Q: What does BLYP give for PbSrZr2O6 [P4/mmm] (pressure: 3 GPa)?
A: The calculated direct gap E_g,dir is 3.139 eV.

Q: What does PBEsol give for LuGaO3 [C2/m]?
A: The direction-averaged hole mass m_h (harmonic mean) is 1.152 mₑ.

Q: What does HSE06@PBE give for a sheet of ZrSnS4 (-1% biaxial strain in its plane)?
A: The E_vac − E_CBM is 6.05 eV.

Q: What does SevenNet-l3i5 (machine-learned potential) give for FePtNi6 [P4/mmm] (-1% (110) biaxial strain)?
A: The average volume per atom is 11.3 Å^3/atom.

When unstrained Si3N4 (amorphous) is measured, the band gap is 5.0 eV (298 K).
Q: What does HSE06@PBE give for willemite-II trisilicon tetranitride ([111] axis strained uniaxially by +0.75%)?
A: The calculated E_g is 5.53 eV.

Task: estimate the rev-vdW-DF2 result for Janus MoSSe [P3m1] (on the lattice of GeSSe).
Answer: bulk modulus B 25 GPa

Q: What does r2SCAN give for Sn2PbSi5 [P-42m]?
A: The bulk modulus B is 66 GPa.

Task: estimate the PBE+U result for Cs4Ni2O5 [C2/c].
Answer: magnetization M 0.00 μB per atom

In the lab, SbNbO4 (Pna21) shows a band gap of 3.12 eV (powder).
Task: estimate the PBE result for SbNbO4 [Cmmm].
Answer: calculated direct gap E_g,dir 0.495 eV

Task: estimate the MACE-MPA-0 (machine-learned potential) result for ordered Ca0.5Sr0.5ZrO3 [Amm2].
Answer: average volume per atom 14.9 Å^3/atom

As measured, YAlO3 (P63/mmc) has a = 3.68, c = 10.52 Å (diffraction). As measured, YAlO3 (orthorhombic, Pnma) has a density of 5.35 g/cm³ (single crystal, undoped).
Task: estimate the PBEsol result for hexagonal yttrium monoaluminate.
Answer: mass per unit volume 4.664 g cm⁻³, mean nearest-neighbour (NN) spacing 1.931 angstrom, unit-cell parameter a 3.444 angstrom, length of lattice vector c 11.36 angstrom and shortest interatomic distance involving Al 1.809 angstrom

Task: estimate the LDA result for magnesium indate (MgIn2O4) [Fd-3m] (in the unit cell of CdIn2O4) (remark: without LO-TO splitting).
Answer: highest phonon wavenumber at q = 0 (without LO–TO splitting) 530 1/cm

Task: estimate the r²SCAN+rVV10 result for LuTaO4 [P-4m2] (at 2.5 GPa).
Answer: calculated direct gap E_g,dir 3.349 eV

Task: estimate the r2SCAN result for HfZr2SiO8 [I-4].
Answer: calculated direct gap E_g,dir 4.774 eV

Task: estimate the GFN1-xTB (tight binding) result for ordered Sn0.2Si0.8C [R3m].
Answer: direction-averaged hole mass m_h (harmonic mean) 1.523 mₑ

Q: What does WC give for CaMgHf2P4 [P4/mmm] (remark: doubtful: it includes the strain energy of another functional's geometry)?
A: The ΔE_f is -1.00 eV atom⁻¹.

Task: estimate the GFN1-xTB (tight binding) result for ordered Ga0.75Al0.25N [P-43m].
Answer: average volume per atom 12.8 Å^3/atom

Task: estimate the PBE result for ordered Ga0.5Al0.5N [Pmn21].
Answer: average volume per atom 11.2 Å^3/atom

Task: estimate the PBE result for MnFeNi6 [P4/mmm] (+1% (100) biaxial strain).
Answer: mean density of states in a window of roughly ±0.2 eV centred on E_F 0.706 states/eV per atom, near-E_F spin polarization -43.00 %, highest spin moment of any atom 3.305 Bohr magnetons and strain energy per atom 1.458 meV atom⁻¹

Q: What does LDA give for InAl2As2Sb [Imm2]?
A: The bulk modulus B is 63 GPa.

Q: What does PBEsol give for a 2D sheet of TaSSe (in the unit cell of MoSSe) (remark: doubtful)?
A: The work function Φ is 5.34 eV.

Q: What does optB88-vdW give for VNbO4 [Cmmm]?
A: The calculated E_g is 0.00 eV.

Task: estimate the PBE result for Ba2AgSb [Fm-3m] (+1% (110) biaxial strain) (remark: without LO-TO splitting).
Answer: highest phonon wavenumber at q = 0 (without LO–TO splitting) 88 1/cm

Q: What does r2SCAN give for CoAg [R-3m]?
A: The magnetization M is 0.93 μB per atom.